Computed values

[PBEsol] In4Ga3P5As2 (space group R3m): density of states within about 0.4 eV of the Fermi level = 0.448 states/eV per atom
[AM05] ZrMn2Pd9 (space group P4/mmm): density of states within about 0.4 eV of the Fermi level = 0.736 states/eV per atom, spin polarisation near the Fermi level = 10.89 %, largest spin moment on one atom = 3.943 μB
[r²SCAN] In5AlN3As3 (space group P3m1), +3% shear strain between [0001] and [11-20]: density of states within about 0.4 eV of the Fermi level = 0.078 states/eV per atom, energy relative to the unstrained cell = 1.599 meV/atom, shear stress = 0.825 GPa
[rev-vdW-DF2] HfV2SnS8 (space group P2/m), AFM, alternating (001) planes: density of states within about 0.4 eV of the Fermi level = 0.553 states/eV per atom, spin polarisation near the Fermi level = 5.55 %, largest spin moment on one atom = 1.017 μB
[optB88-vdW] Ge2Pb7C3 (space group Cm): density of states within about 0.4 eV of the Fermi level = 0.376 states/eV per atom
[r²SCAN] CaPbHfNbO6 (space group P4/nmm): density of states within about 0.4 eV of the Fermi level = 0.362 states/eV per atom
[GAM] Ba2YFe3O8 (space group P4/mmm): density of states within about 0.4 eV of the Fermi level = 0.258 states/eV per atom, spin polarisation near the Fermi level = -52.52 %, largest spin moment on one atom = 3.919 μB; vs measured: ordered moment 3.49 μB (for Fe, 295 K, neutron powder diffraction)
[HSE06] Ba5Ga5Sn (space group P-6m2): density of states within about 0.4 eV of the Fermi level = 0.293 states/eV per atom
[PBEsol] Nb12AlSi5C6 (space group P-62m): density of states within about 0.4 eV of the Fermi level = 0.397 states/eV per atom
[HSE06+D3(BJ)] AgSb2Br12 (space group P-1), +2.4% biaxial strain parallel to (001), zero out-of-plane strain: density of states within about 0.4 eV of the Fermi level = 0.213 states/eV per atom
[GAM] CuInSe2 (space group C2/m): density of states within about 0.4 eV of the Fermi level = 0.315 states/eV per atom
[PBEsol] MnCoPd2Ni8 (space group P-1), +2.4% biaxial strain parallel to (001), zero out-of-plane strain: density of states within about 0.4 eV of the Fermi level = 1.375 states/eV per atom, spin polarisation near the Fermi level = -54.05 %, largest spin moment on one atom = 3.429 μB, energy relative to the unstrained cell = 18.88 meV/atom, mean in-plane stress, positive in tension = 10.29 GPa
[r2SCAN+rVV10] Ti2TaMoS8 (space group Pmm2): density of states within about 0.4 eV of the Fermi level = 0.370 states/eV per atom
[optPBE-vdW] Yb3InN2 (space group P63/mmc): density of states within about 0.4 eV of the Fermi level = 1.052 states/eV per atom
[r²SCAN] TaTiW2 (space group P4/mmm): density of states within about 0.4 eV of the Fermi level = 1.149 states/eV per atom, energy relative to the Fm-3m order = 14.14 meV/atom
[r2SCAN+rVV10] Ni2CuAuS8 (space group C2/m): density of states within about 0.4 eV of the Fermi level = 0.424 states/eV per atom
[HSE06] UPdSb2 (space group P4/nmm), biaxially strained by +1% in the (001) plane (remark: doubtful: the cells may be in different spin or electronic states, so their differences needn't come from the stated change): density of states within about 0.4 eV of the Fermi level = 0.463 states/eV per atom, largest spin moment on one atom = 2.053 μB
[LDA] Mo3VS8 (space group Pmm2): density of states within about 0.4 eV of the Fermi level = 0.298 states/eV per atom
[PBEsol] Sc6Ru3Pd2 (space group Immm): density of states within about 0.4 eV of the Fermi level = 0.513 states/eV per atom
[LDA] Mo3ReS6Te2 (space group Cm), at 2 GPa: density of states within about 0.4 eV of the Fermi level = 0.251 states/eV per atom
[BEEF-vdW] IrIn2BiO8 (space group Cmmm), +1.6% biaxial strain in the (001) plane: density of states within about 0.4 eV of the Fermi level = 0.208 states/eV per atom, spin polarisation near the Fermi level = 19.90 %, largest spin moment on one atom = 1.003 μB
[r²SCAN] ZrV2WN2 (space group P4mm): density of states within about 0.4 eV of the Fermi level = 0.501 states/eV per atom
[PBEsol] SrPdFeSb2 (space group F222): density of states within about 0.4 eV of the Fermi level = 0.593 states/eV per atom, largest spin moment on one atom = 2.301 μB
[PBEsol] FePtPd2 (space group P3m1), UUDD spin arrangement: density of states within about 0.4 eV of the Fermi level = 1.123 states/eV per atom, largest spin moment on one atom = 2.840 μB, energy relative to the parallel start = 166.8 meV per Fe atom
[TPSS] WGeO4 (space group P-42_1m): density of states within about 0.4 eV of the Fermi level = 0.311 states/eV per atom
[vdW-DF3-opt2] Hf2ZrNi4Si4 (space group Immm), +2% [001] uniaxial strain: density of states within about 0.4 eV of the Fermi level = 0.396 states/eV per atom
[r2SCAN+rVV10] Ti2CoRuGe2 (space group Pmc2_1): density of states within about 0.4 eV of the Fermi level = 0.644 states/eV per atom
[HSE12s] LaCu3O4 (space group Pm-3n): density of states within about 0.4 eV of the Fermi level = 0.326 states/eV per atom
[HSE06] TaNbW2Co8 (space group P3m1), uniaxial [1-100] strain of -4.5%, laterally clamped: density of states within about 0.4 eV of the Fermi level = 0.661 states/eV per atom, energy relative to the unstrained cell = 40.03 meV/atom, uniaxial stress, positive in tension = -24.45 GPa
[r2SCAN+rVV10] MoSn3S2Se6 (space group P3m1) (remark: doubtful: the average over energy may be far from the value at the Fermi level itself, and can even change the other way): density of states within about 0.4 eV of the Fermi level = 0.265 states/eV per atom
[PBEsol] Zr2PtNiSi4 (space group Cmc2_1), +2.25% biaxial strain parallel to (001), zero out-of-plane strain: density of states within about 0.4 eV of the Fermi level = 0.507 states/eV per atom, energy relative to the unstrained cell = 15.96 meV/atom, mean in-plane stress, positive in tension = 6.931 GPa
[r2SCAN+rVV10] V6MnCo (space group Cmmm), +0.75% biaxial strain in the (010) plane: density of states within about 0.4 eV of the Fermi level = 0.855 states/eV per atom, energy relative to the unstrained cell = 1.941 meV/atom, mean in-plane stress, positive in tension = 3.325 GPa